Cr2TeO6 (space group P42/mnm) / HSE06 / theoretical VBM–CBM gap 3.63 eV
SnMgF4 (space group C2, no. 5) / HSE06 / theoretical VBM–CBM gap 4.45 eV
GaZnSbTe (space group R3m, no. 160) / HSE06 / theoretical VBM–CBM gap 1.31 eV
Ba4Sb4Te11 (space group Pnnm, no. 58) / HSE06 / theoretical VBM–CBM gap 1.12 eV
RaFe2P2O8 (space group P2_1/c, no. 14) / r2SCAN+U / theoretical VBM–CBM gap 3.18 eV
TiAg2O3 (space group C2/c, no. 15) / an optimally tuned hybrid with spin-orbit coupling / theoretical VBM–CBM gap 3.46 eV
NbSbO4 (space group Pna2_1, no. 33) / r²SCAN / theoretical VBM–CBM gap 2.99 eV; vs experimental value: band gap = 3.1 eV (powder, diffuse reflectance)
Al2MoO6 (space group P42/mnm) / r2SCANh / theoretical VBM–CBM gap 2.07 eV